Computed values

With DFT (r2SCAN), we obtain for Na$_2$MnSnSe$_4$ (space group I$\bar{4}$) (+1.2% uniaxial strain along [001]) a largest on-site spin moment of 4.299 μB.
Calculations on ScVO$_3$ (space group Pnma) (-0.5% uniaxial strain along [010]) with PBEsol+DMFT yield a largest screened d-shell local moment in the paramagnetic phase of 1.910 μB and a maximum instantaneous local moment of a d shell of 2.137 μB.
Calculations on Sc$_3$RuGa$_2$Zn$_3$ (space group P$\bar{6}$2m) with SOGGA yield a DOS near E$_F$ (about ±0.2 eV) of 0.880 states/eV per atom.
Calculations on Zn$_2$HgSe$_2$Te (space group Cm) with DFT (PBEsol) (remark: doubtful: the gap is so narrow that the bands may be inverted) yield a reciprocal of the direction-averaged inverse hole effective mass of 0.073 m_e.
With DFT (r2SCAN), we obtain for CoNiAg$_2$Al$_6$ (space group Amm2) a DOS near E$_F$ (about ±0.2 eV) of 0.234 states/eV per atom.
Calculations on CdBe2S2Se (space group R3m) with DFT (r2SCAN) (remark: without LO-TO splitting) yield a highest Γ-point phonon frequency of 603 cm⁻¹.
Calculations on InAlPAs (space group Pmm2) (at 6 GPa) with HSE06@PBE yield a theoretical bandgap energy of 1.66 eV.
With r2SCAN+SOC, we obtain for Sc$_5$Ru$_4$In (space group P4/mmm) a DOS near E$_F$ (about ±0.2 eV) of 0.552 states/eV per atom.
Calculations on KCN$_5$O$_2$ (space group Cc) (-1% biaxial strain in the (001) plane) with hybrid DFT (HSE06) yield a theoretical minimum direct band gap of 4.354 eV, a strain-induced change in total energy of 0.443 meV per atom and a direction-averaged in-plane stress σ$_{ip}$ (positive for tension) of -0.214 GPa.
With AM05, we obtain for BaSbH (space group P1) (remark: doubtful) an electron band mass of 0.17 m_e.
Calculations on TiTaRe$_4$ (space group F$\bar{4}$3m) with WC yield a DOS near E$_F$ (about ±0.2 eV) of 1.260 states/eV per atom.
With hybrid DFT (HSE06), we obtain for CdAlSbSe (space group R3m) a ΔE$_f$ of -0.55 eV per atom.
With hybrid DFT (HSE06), we obtain for KBiSTe (space group Cm) a density ρ of 5.038 g/cc, an average distance from each atom to its closest neighbor of 2.873 angstrom, an a-axis lattice constant of 15.86 angstrom, a b of 8.787 angstrom, a c of 9.410 angstrom and a conventional unit cell angle β of 124.9 degrees.
Measurements on InGaZnO4 (phase not stated) find an electronic permittivity of 3.6. With DFT (PBEsol), we obtain for InGaZnO$_4$ (space group R3m) (remark: doubtful) a mean electronic dielectric constant ε$_∞$ of 4.589 and a polarization-averaged long-wavelength refractive index of 2.142.
Experimentally, unstrained Ti3NiS6 (R-3) has a volume of 16.95 Å³/atom (diffraction). With DFT (PBEsol), we obtain for Ti3NiS6 (space group R-3) (-1.5% uniaxial strain along [1-100]) a cell volume per atom of 15.9 Å3/atom.
Calculations on VTe$_2$ (space group P6$_3$mc) (+2.25% biaxial strain in the (0001) plane) with DFT-LDA yield a DOS near E$_F$ (about ±0.2 eV) of 0.831 states/eV per atom, a near-E$_F$ spin polarization of -2.30 % and a largest on-site spin moment of 0.538 μB.
Calculations on alpha-O (space group C2/m) (started as C2/m) with CHGNet 0.3.0+D3(BJ) (machine-learned potential) yield a cell volume per atom of 20.3 Å3/atom.
With hybrid DFT (HSE06), we obtain for RbAlS$_2$ (space group Ama2) a density ρ of 2.262 g/cc, an average distance from each atom to its closest neighbor of 2.527 angstrom, an a-axis lattice constant of 5.809 angstrom, a b of 12.43 angstrom, a c of 7.182 angstrom and a smallest separation between any aluminum atom and another atom of 2.244 angstrom.
With hybrid DFT (HSE06), we obtain for BaCaCu$_8$P$_4$ (space group C2/m) (+0.75% biaxial strain in the (100) plane) a theoretical bandgap energy of 0.00 eV.
Calculations on Ti$_6$Al$_2$O (space group Fm$\bar{3}$m) (on the lattice of Ti6In2O) with DFT (r2SCAN) yield a polycrystalline longitudinal sound velocity of 6.692 km/s, a polycrystalline transverse sound velocity of 3.733 km/s and a Debye temperature from elastic wave velocities of 489.9 K.
With hybrid DFT (HSE06), we obtain for CrPt2Al (space group P4/mmm) (on the lattice of CrPt2Ga) a net magnetization of 0.00 μB per atom.
With PBEsol+D3, we obtain for BeSe$_2$ (space group P6$_3$/mmc) (at 2 GPa) a cell volume per atom of 17.8 Å3/atom.
Calculations on LaLuO$_3$ (space group R$\bar{3}$c) with SevenNet-l3i5+D3(BJ) (machine-learned potential) (remark: without LO-TO splitting) yield a highest Γ-point phonon frequency of 659 cm⁻¹.
In experiments on FePd3 (Pm-3m) at ambient pressure, the saturation moment per atom is 1.1 μB (magnetic induction). With DFT (PBEsol), we obtain for L12 FePd$_3$ (space group Pm$\bar{3}$m) (at 7.5 GPa) a net magnetization of 1.07 μB per atom.
Calculations on Hf$_2$Si$_3$N$_5$ (space group I4/mmm) with SevenNet-0 (machine-learned potential) (remark: without LO-TO splitting) yield a highest Γ-point phonon frequency of 1105 cm⁻¹.
With Stillinger-Weber (force field), we obtain for Cd5Zn2Se2Te5 (space group R3m) (+2.4% uniaxial strain along [0001]) a cell volume per atom of 30.8 Å3/atom.
Calculations on CrMoN$_2$ (space group Cm) (on the lattice of CrNbN2) with DFT (PBEsol) yield a DOS near E$_F$ (about ±0.4 eV) of 0.485 states/eV per atom and a largest on-site spin moment of 2.311 μB.
With hybrid DFT (HSE06), we obtain for Cd$_4$SSe$_2$Te (space group P$\bar{4}$m2) (+1% uniaxial strain along [001], other dimensions held) a theoretical minimum direct band gap of 1.309 eV, a strain-induced change in total energy of 0.297 meV per atom and a uniaxial stress σ (positive in tension) of 0.597 GPa.
Calculations on NbFeIr$_2$ (space group P4/mmm) with hybrid DFT (HSE06) (remark: doubtful) yield a minimum optical phonon frequency ω$_{min}$ at the Γ point (imaginary modes negative) of 92.79 cm⁻¹.
Calculations on SnMgSeTe (space group P63mc) with r2SCAN+rVV10 yield a reciprocal of the direction-averaged inverse hole effective mass of 0.459 m_e.
Calculations on K$_4$WO$_5$ (space group I4) (+2% biaxial strain in the (110) plane) with DFT (r2SCAN) yield an electron band mass of 0.73 m_e.
With mBEEF, we obtain for TlInCl$_6$ (space group C2) (-1.2% biaxial strain in the (001) plane) a theoretical bandgap energy of 3.02 eV.